Li₂F (P3̄m1) | PBEsol (remark: doubtful) | ρ_c (phonon-limited, 300 K) 115.2 μΩ cm | EPC constant λ 0.189
omega-phase titanium, at 12 GPa | PBEsol (remark: doubtful) | ρ_c (phonon-limited, 300 K) 37.43 μΩ cm; vs lab value: Ti (P63/mmc) at ambient pressure: resistivity 48 μΩ cm (single crystal, along c, 273 K)
beryllium (P6₃/mmc), +2.4% uniaxial strain along [0001], other dimensions held | PBEsol | ρ_c (phonon-limited, 300 K) 5.114 μΩ cm | average distance an electron travels between collisions at 300 K 60.95 nm; vs lab value: unstrained Be (α, hcp, P63/mmc): resistivity 3.54 μΩ cm (along c, 298 K)
tantalum metal (Im3̄m), +1% biaxial strain in the (001) plane | PBEsol | ρ_c (phonon-limited, 300 K) 12.54 μΩ cm | average distance an electron travels between collisions at 300 K 3.594 nm; vs lab value: unstrained Ta (bcc, Im-3m): resistivity 12.45 μΩ cm (298 K)